Q: What does SevenNet-l3i5 (machine-learned potential) give for Ga3AlN4 (space group Cm)?
A: The mean atomic volume is 11 Å³ per atom.

Task: estimate the DFT (PBEsol) result for orthorhombic Nb2S5 (space group Pmmn).
Answer: mean atomic volume 27 Å³ per atom

Task: estimate the PET-OMat-S (machine-learned potential) result for tetragonal Al3Ag2Ni (space group P4/mmm) (-0.75% biaxial strain parallel to (001)).
Answer: mean atomic volume 15 Å³ per atom

Q: What does SevenNet-0 (machine-learned potential) give for orthorhombic Pb4AuPd3Cd4 (space group C222)?
A: The mean atomic volume is 23 Å³ per atom.

Q: What does DFT (LDA) give for NiSnI6 (space group R3)?
A: The mean atomic volume is 32 Å³ per atom.

Task: estimate the r2SCAN+SOC result for AuCu3-type ScIn3 (space group Pm-3m).
Answer: mean atomic volume 23 Å³ per atom
Experimentally, ScIn3 (Pm-3m) has a volume of 22.18 Å³/atom (diffraction).

Task: estimate the DFT (PBEsol) result for rhombohedral RuZrN2 (space group R-3m) (uniaxially strained by -1.5% along [11-20]).
Answer: mean atomic volume 10 Å³ per atom

Task: estimate the PET-OMat-S (machine-learned potential) result for hexagonal Pd3Pt3GeSi2 (space group P-62m) (+2.4% biaxial strain parallel to (0001)).
Answer: mean atomic volume 15 Å³ per atom

Q: What does SevenNet-0 (machine-learned potential) give for InVO4 (space group Cmmm)?
A: The mean atomic volume is 12 Å³ per atom.
Experiment gives InVO4 (Cmcm) a volume of 13.53 Å³/atom (diffraction).

Q: What does PET-OMAD-S (machine-learned potential) give for Ag2NiSn (space group P4/nmm) (-4.5% biaxial strain in the (001) plane)?
A: The mean atomic volume is 16 Å³ per atom.

Q: What does PET-OMAD-S (machine-learned potential) give for Hf3InN4 (space group Pm-3m)?
A: The mean atomic volume is 12 Å³ per atom.

Task: estimate the PET-MAD-S 1.6 (machine-learned potential) result for Ba2PbGeF12 (space group C2/m).
Answer: mean atomic volume 15 Å³ per atom

Q: What does PET-OMAD-S (machine-learned potential) give for hexagonal Al3Hf3C5 (space group P63/mmc) (+0.5% biaxial strain parallel to (0001))?
A: The mean atomic volume is 12 Å³ per atom.

Q: What does DFT (PBEsol) give for cubic SnPdAuTi (space group F-43m) (at 15 gigapascals)?
A: The mean atomic volume is 16 Å³ per atom.

Q: What does rev-vdW-DF2 give for Nb4S5Se3 (space group P3m1) (+3% biaxial strain in the (0001) plane)?
A: The mean atomic volume is 21 Å³ per atom.

Q: What does PET-OMAD-S (machine-learned potential) give for monoclinic TiSiC2 (space group Pm) (Pm ordering, 67% unlike pairs)?
A: The mean atomic volume is 12 Å³ per atom.